Benchmark for itsiite (Ba2CaSi4B2O14)

Volume: expt.: 13.43 Å³/atom (diffraction) | calculated: PBE0 13.43 Å³/atom; r2SCAN 13.41 Å³/atom